Computed values

Q: What does r²SCAN give for Hf5Fe4Zn (space group #123)?
A: The volume is 16.0 Å³ per atom.

Task: estimate the r²SCAN result for Cs4NaPu3O12 (space group #229).
Answer: volume 17.2 Å³ per atom

Task: estimate the r²SCAN result for Hf3N2 (space group #167).
Answer: volume 13.8 Å³ per atom

Q: What does r²SCAN give for Mg4NiRh3 (space group #166)?
A: The volume is 14.5 Å³ per atom.

Q: What does r²SCAN give for Ag4Au4Te (space group #139)?
A: The volume is 18.5 Å³ per atom.

Task: estimate the r²SCAN result for Sc4Pd3Au (space group #166).
Answer: volume 18.3 Å³ per atom

Task: estimate the r²SCAN result for RuAs4 (space group P21/c).
Answer: volume 18.9 Å³ per atom

Task: estimate the r²SCAN+rVV10 result for BiCl3 (space group #162).
Answer: volume 30.9 Å³ per atom
In the lab, BiCl3 (Pna21) shows a volume of 27.58 Å³/atom (diffraction).

Task: estimate the r²SCAN result for BaCr2AsO10 (space group #2).
Answer: volume 14.8 Å³ per atom

Task: estimate the r²SCAN result for Ti2FeNiPt2Al2 (space group #115).
Answer: volume 13.9 Å³ per atom

Q: What does r²SCAN give for La6MgGe2 (space group Immm)?
A: The volume is 32.5 Å³ per atom.

Q: What does r²SCAN give for MgNiSi (space group P4/nmm)?
A: The volume is 14.9 Å³ per atom.